DFT results

Calculations on ScTi$_{2}$N$_{3}$ (space group Immm) with DFT (r2SCAN) yield an energy of formation of -2.01 eV per atom.
With hybrid DFT (HSE06), we obtain for CaFeV(P2O7)2 (space group P1) a free path beyond which half of the heat is carried at 300 K by the Boltzmann equation in HSE06 of 32.1 nm and a share of the heat-carrying phonons' scattering that is by four-phonon collisions at 300 K by the Boltzmann equation in HSE06 of 11.1 %.
Calculations on CsCu$_{3}$S$_{3}$ (space group Cmcm) with DFT (r2SCAN) yield an energy of formation of -0.54 eV per atom.
Calculations on ordered Ga$_{0.2}$Al$_{0.8}$Sb (space group Imm2) with perturbation theory (r2SCAN) yield an electronic permittivity, as AMSET was given it of 11.0.
Calculations on LaCd$_{6}$ (space group I4/mmm) (spin-unpolarized) with DFT (r2SCAN) yield a volume of 23.4 Å³ per atom.
Calculations on AlTi4N3 (space group P63/mmc) (wavelength: 633, thickness: 10) with DFT (r2SCAN) yield a yellowness b* of 10, a chroma C* of 10, a share of sunlight that a flat surface absorbs of 39 %, a transmittance of daylight through a film 10 nm thick of 22 %, a width of the hyperbolic range of photon energy of 0.00 eV and a contrast of the reflectance between polarisations at 633 nm of 10 points.
Calculations on Ca2SiS4 (space group Pnma) with DFT (r2SCAN) yield a net moment of 0.00 μB per atom.
With r2SCAN+rVV10, we obtain for CrB-type ZrAl (space group Cmcm) a density of 5.03 g/cm³, an energy above competing phases of 25 meV/atom, a cohesive energy of 5.38 eV/atom and a states at Fermi level of 0.58 per eV per atom. In the lab, it shows a density of 5.022 g/cm³ (X-ray density).
Calculations on Li$_{4}$Sr$_{2}$MgSi$_{2}$N$_{6}$ (space group C2/m) with Boltzmann equation in r2SCAN yield a share of the lattice thermal conductivity that is tunnelling between modes at 300 K by the Boltzmann equation in r2SCAN of 17.00 %, a ratio of the best direction's lattice thermal conductivity to the worst's at 300 K by the Boltzmann equation in r2SCAN of 1.66, a lattice thermal conductivity in its worst direction at 300 K by the Boltzmann equation in r2SCAN of 2.24 W/(m K), a mean width of the phonons, as a share of their frequency, in r2SCAN at 300 K of 4.8 % and a mean lattice thermal conductivity in r2SCAN at 300 K of 2.75 W/(m K).
With DFT (r2SCAN), we obtain for La$_{3}$Pd$_{4}$ (space group R-3) a bulk modulus of 77 GPa.
With DFT (r2SCAN), we obtain for TaMo$_{4}$ (space group I4/mmm) an energy of formation of -0.12 eV per atom.
With hybrid DFT (HSE06), we obtain for chalcopyrite CuGaS$_{2}$ (space group I-42d) a highest vibration at Γ, without the longitudinal shift, in HSE06 of 364 cm⁻¹, a strength of the strongest infrared line in HSE06 of 390 km/mol per formula unit, a strength per volume of all the infrared lines in HSE06 of 12.89 km/mol per Å³, a share of the strongest infrared line in the strength of all, in HSE06 of 40 % and a frequency of the strongest infrared line in HSE06 of 329 cm⁻¹. As measured, it has a highest zone-centre phonon of 372 cm⁻¹ (chalcopyrite, Raman spectroscopy).